formula  symmetry  experimental value  method  result
hexagonal BN (boron nitride)  P$\bar{6}$m2, #187  BN (cubic, F-43m): refractive index 2.12; BN (hexagonal layered (hBN), P63/mmc): size of the birefringence 0.9 (single crystal, at 250 nm, optically negative, imaging spectroscopic ellipsometry); BN (phase not stated): electronic permittivity 4.5 (optical dielectric constant)  r2SCAN+rVV10 shifted to the HSE06 gap  long-wavelength index of refraction 1.94; electronic part of the relative permittivity (ε$_{el}$) 3.76; refractive index n (λ = 589 nm) 1.98; Δn(λ → ∞) 0.369; refractive-index anisotropy at 589 nm 0.398; Abbe no. 35
monoclinic Rb$_3$YTh$_2$Te$_6$  C2/m, #12  -  r2SCAN+rVV10  DOS at E$_F$ with SOC 0.54 per eV per atom
orthorhombic Fe$_2$O(BO$_3$)  Pmc2$_1$, #26  -  r2SCAN+U  theoretical electronic band gap 0.30 eV
Ca5Mg19Si12  P-62m  -  DFT-r2SCAN  unscreened plasma frequency 0.96 eV; rms electron group velocity at E$_F$ 3.01 ×10⁵ m/s; resistivity–mean free path product (ρλ) 172 ×10⁻¹⁶ Ω m²; lowest Drude plasma frequency 0.70 eV; plasma frequency along the direction where it is highest 1.35 eV; electrical resistivity times electron mean free path (ρ·λ) for transport along the best axis 89.2 ×10⁻¹⁶ Ω m²